Simulation summary

crystal, space group, case, expt., theory, remark, result
rock salt CV, -, -, -, r²SCAN, -, B0 325 GPa
NbO₈Ta₂Ti, "Cmmm, no. 65", at 4 GPa, -, SevenNet-l3i5 (machine-learned potential), -, V/N 11.6 Å³ per atom
GeSi, "R-3m, no. 166", -1% uniaxial strain along [11-20], -, PET-OMat-S (machine-learned potential), -, lowest Γ-point phonon frequency excluding acoustic modes (imaginary reported as negative) 75.56 1/cm
BiMnSbSe₄, -, freestanding sheet, -, WC, -, ionization energy 4.87 eV
AgTlI2, I4/mcm, -1% biaxial strain in the (001) plane, unstrained AgTlI2 (I4/mcm): volume 33.30 Å³/atom (diffraction), PBEsol, -, V/N 31.5 Å³ per atom
ZnTiO3, Imma, -, ZnTiO3 (R-3): band gap 3.1 eV, PBE, -, theoretical Eg 1.92 eV
MoS₄W, -, "freestanding sheet, +1.5% biaxial strain in its plane", -, LDA, -, E_strained − E_unstrained 6.773 meV/atom; mean normal membrane stress (tension positive) 2.615 N/m
HfMnV, "Imma, no. 74", -, -, MACE-MPA-0 (machine-learned potential), without LO-TO splitting, highest optical phonon frequency at Γ 272 1/cm